MACE-MPA-0 (machine-learned potential) gives Al4ZrC4 (space group P-3m1) (at 8 GPa) a volume of 12 Å³/atom. r2SCAN meta-GGA predicts that Al2 Ga1 Si1 Sr1 (space group #164) (-2% uniaxial strain parallel to [1-100]) has a volume of 23 Å³/atom. PET-OMAD-S (machine-learned potential) predicts that rhombohedral Bi (space group #166) has a volume of 34 Å³/atom. In experiments on it, the volume is 35.07 Å³/atom (78 K, diffraction). MACE-MPA-0+D3(BJ) (machine-learned potential) predicts that Ga1 Lu1 O3 (space group #8) (remark: doubtful: the cells may differ in a second way, such as a distortion that only some of them made, so their differences needn't come from the stated change) has a volume of 11 Å³/atom. MACE-MPA-0+D3(BJ) (machine-learned potential) predicts that 2H-SnS2 (space group P-3m1) (-1.6% biaxial strain in the (0001) plane) has a volume of 22 Å³/atom. r²SCAN+D3(BJ) predicts that Cd1 Ga1 O8 Sc3 Zn1 (space group #160) has a volume of 12 Å³/atom. RPBE gives LaBiAl2O6 (space group Fm-3m) a volume of 11 Å³/atom. Stillinger-Weber (force field) predicts that Cd3 S1 Se2 (space group #8) has a volume of 27 Å³/atom. DFT-LDA gives Ca2 F8 Pb1 Sn1 (space group #99) a volume of 14 Å³/atom. r2SCAN meta-GGA predicts that sellaite (MgF2) has a volume of 11 Å³/atom. In the lab, it shows a volume of 10.73 Å³/atom (diffraction). DFT-LDA gives ZnGeN2 (space group P3m1) a volume of 11 Å³/atom. Experimentally, ZnGeN2 (Pna21) has a volume of 11.40 Å³/atom (diffraction). DFT (PBEsol) gives Au1 B1 Se2 (space group #156) a volume of 19 Å³/atom.